zincblende aluminum nitride by PW91 -> atomic volume 10.7 Å^3/atom [measured: AlN (P63mc): volume = 10.43 Å³/atom (diffraction)]